Al₂GaPdLa in Imm2 by mBEEF => DOS near EF (about ±0.2 eV) 0.456 states/eV per atom
CrN (chromium(III) nitride) in P6̄m2 by HSE06 hybrid DFT => calculated energy gap 0.0 eV
Ti2TaBi in P4/mmm by PBEsol+DMFT => maximum PM-phase persistent d-shell moment 0.160 μ_B, highest instantaneous on-site magnetic moment of the d electrons 1.650 μ_B, quasiparticle mass enhancement 1.153
Ag₄Sc in I4/m by DFT (PBEsol) => V/N 17 Å3/atom [measured: volume = 17.58 Å³/atom (diffraction)]
MoTi₅ in P4/mmm by r²SCAN-L => V/N 17 Å3/atom
ZnLa₃Mg₂ in Cmmm by SG4 (remark: doubtful: the average over energy may be far from the value at the Fermi level itself, and can even change the other way) => DOS near EF (about ±0.2 eV) 1.036 states/eV per atom
MnS (manganese monosulfide) in I4̄m2 by DFT-LDA => largest on-site spin moment 3.749 μ_B [measured: MnS (α, Fm-3m): ordered moment = 5 μB (for Mn, 4.2 K)]
Ag2InGaO4 in P-3m1 by M06-HF => calculated lowest direct band-gap energy E_dir 10.75 eV
NaMnCl₃ (sodium manganese trichloride) in R3̄ by HSE06 hybrid DFT (remark: without LO-TO splitting) => highest phonon wavenumber at q = 0 (without LO–TO splitting) 236 1/cm
TlPF₆ (thallous hexafluorophosphate) in R3̄ by PET-MAD-S 1.6 (machine-learned potential) => softest optical mode frequency at q = 0 (negative if unstable) 54.13 1/cm
Nb₂VN₃ in Cm, at the lattice parameters of TaNb₂N₃ by revTPSS => DOS near EF (about ±0.2 eV) 0.141 states/eV per atom
TiTa2N in P4/nmm, on the lattice of TiV2N by DFT (PBEsol) => ρ(300 K) 15 micro-ohm cm
GaInSTe₂ in Cc by MN12-SX => calculated energy gap 1.9 eV
TiLiNaF₆ in P312 by DSH => calculated energy gap 11.0 eV
D022-GaMn₃ in I4/mmm by DFT (PBEsol) => softest optical mode frequency at q = 0 (negative if unstable) 164.8 1/cm
CdPd in Pm3̄m by LAK => V/N 19 Å3/atom [measured: CdPd (P4/mmm): volume = 16.64 Å³/atom (diffraction)]
TaCa₂CsO₅ in Immm by HSE06 hybrid DFT (remark: without LO-TO splitting) => highest phonon wavenumber at q = 0 (without LO–TO splitting) 736 1/cm
In₇PAs₄Sb₂ in R3m by DFT (PBEsol) => formation enthalpy -0.1 eV per atom
Pd7Ni in Fm-3m by DFT (PBEsol) => bulk modulus B 203 GPa
InAuPtSr in R3m by DFT (PBEsol) => V/N 24 Å3/atom
GaZn₂Ca₃ in P4/mmm by r2SCAN meta-GGA => unit-cell parameter a 3.627 angstrom, c lattice constant 11.10 angstrom, mass density 3.647 g/cm^3, mean nearest-neighbor separation 3.156 angstrom, minimum first-shell coordination distance d_min of Ga 3.163 angstrom, maximum first-shell bond length around gallium 3.163 angstrom
Ag₂K₂SeTe in P6̄m2 by r2SCAN meta-GGA => unit-cell parameter a 4.678 angstrom, mass density 4.690 g/cm^3, mean nearest-neighbor separation 2.970 angstrom
ordered Mg₀.₆Zn₀.₄O in R3̄m by LAK (remark: doubtful: it includes the strain energy of another functional's geometry) => formation enthalpy -2.5 eV per atom
hcp Al in P63/mmc by HISS (remark: doubtful: the k-mesh, or the interpolation on it, may be too coarse) => DOS near EF (about ±0.2 eV) 0.354 states/eV per atom
SeF4 in P21 by HSE06+D3(BJ) (remark: doubtful: this method may have relaxed the cell to another structure than the given one) => V/N 17 Å3/atom
InPt₅ in P6̄2m, +1.6% equibiaxial strain in (0001) by r²SCAN+SOC => V/N 16 Å3/atom
Sc₂YS₃ in P3̄m1 by DFT (PBEsol) => V/N 18 Å3/atom
Sn4SiGe3 in Pmm2, +6.75% shear strain between [001] and [100] by r²SCAN+SOC => DOS near EF (about ±0.2 eV) 0.090 states/eV per atom
InAgAu₂Cu in P3m1 by r2SCAN meta-GGA => V/N 19 Å3/atom
AlGaB₂N₄ in R3m, -1% equibiaxial strain in (0001) by LAK => strain-induced change in total energy 3.792 meV atom⁻¹, mean in-plane stress σ∥ (positive = tensile) -6.048 GPa
MgNaP in R3̄m by DFT (PBEsol) => formation enthalpy -0.6 eV per atom
CaBaCO₃F₂ in P6₃/mmc by HSE06 hybrid DFT => calculated lowest direct band-gap energy E_dir 6.924 eV